First-principles data

With DFT-PBEsol, we obtain for SnMg<sub>4</sub>GeSi<sub>2</sub>O<sub>12</sub> (P1) (+2% biaxial strain in the (100) plane) a strain energy of 3.953 meV/atom and an average in-plane stress (σ<sub>xx</sub> + σ<sub>yy</sub>)/2 (tensile > 0) of 2.906 GPa.
Calculations on SnSi<sub>3</sub> (P-4m2) (+2% biaxial strain in the (110) plane, other dimensions held) with SevenNet-0 (machine-learned potential) yield a strain energy of 8.227 meV/atom and an average in-plane stress (σ<sub>xx</sub> + σ<sub>yy</sub>)/2 (tensile > 0) of 2.741 GPa.
Calculations on Ti<sub>2</sub>PbCaO<sub>6</sub> (P4/mmm) with GW (G₀W₀@PBE) yield a calculated minimum vertical band gap of 3.259 eV.
Calculations on AlAuCs<sub>2</sub>I<sub>6</sub> (P4/mmm) with DFT-PBE yield a volume per atom of 41 Å^3/atom.
With DFT-PBEsol, we obtain for an ultrathin sheet of ReSnS<sub>4</sub> a heat of formation of -0.2 eV per atom.
Calculations on Ni5AuZn6 (Pmmm) with PET-OMat-S (machine-learned potential) yield a heat of formation of -0.2 eV per atom.
Calculations on hcp copper with SevenNet-l3i5 (machine-learned potential) yield a lowest zone-center optical phonon frequency (negative if imaginary) of 99.31 cm⁻¹.
Calculations on Hf2TiNbN4 (Pmmm) (-2% biaxial strain in the (100) plane) with DFT-PBEsol yield a mean density of states in a window of roughly ±0.2 eV centred on E<sub>F</sub> of 0.367 states/eV per atom, a strain energy of 15.71 meV/atom and an average in-plane stress (σ<sub>xx</sub> + σ<sub>yy</sub>)/2 (tensile > 0) of -11.96 GPa.
With DFT-PBE, we obtain for manganese diiodide (C2/m) a maximum site-projected spin moment of 4.247 μB. Experimentally, MnI2 (hexagonal, P-3m1) has an ordered moment of 4.6 μB (for Mn, neutron diffraction).
Calculations on CrReO<sub>4</sub> (Immm) (+0.75% uniaxial strain along [001]) with MACE-MPA-0 (machine-learned potential) yield a volume per atom of 11 Å^3/atom. As measured, unstrained CrReO4 (C2/m) has a volume of 10.23 Å³/atom (diffraction).
With DFT-PBE, we obtain for SnPb<sub>5</sub>S<sub>4</sub>Se<sub>2</sub> (C2/m) (+1.5% uniaxial strain along [010]) a longest center-to-vertex distance in the Pb coordination polyhedron of 3.084 Å and a mean lateral strain ε<sub>lat</sub> of -0.451 %.
Calculations on Ni<sub>2</sub>CoFe<sub>2</sub> (R-3m) with MACE-MPA-0 (machine-learned potential) yield a heat of formation of 0.0 eV per atom.
Calculations on Mo<sub>2</sub>S<sub>3</sub>Te (P3m1) (-1% uniaxial strain along [11-20]) with rVV10 (remark: doubtful: the gap is so narrow that the bands may be inverted) yield an electron band mass of 0.65 mₑ.
Calculations on AgBSn (P6<sub>3</sub>/mmc) with DFT-PBEsol yield a volume per atom of 18 Å^3/atom.
With DFT-PBEsol, we obtain for strontium titanium oxide (P4/mbm) (+1.6% biaxial strain in the (110) plane) an out-of-plane strain ε<sub>⊥</sub> for the (110) orientation of -0.900 %.
With DFT-PBE, we obtain for NiPdSi<sub>2</sub> (P2<sub>1</sub>) a distance from palladium to the closest atom in its first coordination shell of 2.437 Å and a longest center-to-vertex distance in the Pd coordination polyhedron of 3.068 Å.